Simulation summary

With MACE-MPA-0 (machine-learned potential), we obtain for hafnon (HfSiO4) a heat of formation of -3.37 eV/atom. As measured, it has a formation enthalpy of -2050 kJ/mol (powder, 298 K, drop solution calorimetry).
With mBEEF, we obtain for Zr2Fe7 (space group C2/m) (remark: doubtful: it includes the strain energy of another functional's geometry) a heat of formation of -0.15 eV/atom.
With PET-OMat-S (machine-learned potential), we obtain for Ga2AuRe (space group Pmma) a heat of formation of 0.09 eV/atom.
Calculations on Sn2GaY2 (space group Immm) with PET-OMat-S (machine-learned potential) yield a heat of formation of -0.60 eV/atom.
With SevenNet-l3i5 (machine-learned potential), we obtain for Sn2Au (space group Fm-3m) a heat of formation of -0.11 eV/atom. Measurements on Sn2Au (ε, Pbca) find a formation enthalpy of -42.43 kJ/mol (273 K).
Calculations on Sc4ZrTiO2 (space group P-3m1) (2 + 2 superlattice) with SevenNet-l3i5 (machine-learned potential) (remark: doubtful: it relaxed to a cell whose proportions differ from the given one's by over 8%) yield a heat of formation of -1.24 eV/atom.
With LAK, we obtain for Ru3Ir3Nb2 (space group P-6m2) (superlattice with a 1 + 1 repeat) (remark: doubtful: it includes the strain energy of another functional's geometry) a heat of formation of -0.45 eV/atom.
Calculations on Fe3Pt4Ni (space group I4/mmm) with MACE-MPA-0 (machine-learned potential) yield a heat of formation of -0.23 eV/atom.
Calculations on Li2Au2SeS (space group Amm2) (1 + 1 superlattice) with rSCAN (remark: doubtful: it includes the strain energy of another functional's geometry) yield a heat of formation of -0.72 eV/atom.
Calculations on AlGaSnBi2 (space group P4/mmm) (2 + 2 superlattice) with PBEsol yield a heat of formation of 0.13 eV/atom.
Calculations on GaAlAu2Ba (space group Pmm2) (superlattice with a 1 + 1 repeat) with rSCAN yield a heat of formation of -0.62 eV/atom.
Calculations on TaSi2 (space group I4/mmm) with RPA@r²SCAN yield a heat of formation of -0.35 eV/atom. In the lab, TaSi2 (P6222) shows a formation enthalpy of -115.9 kJ/mol (298 K).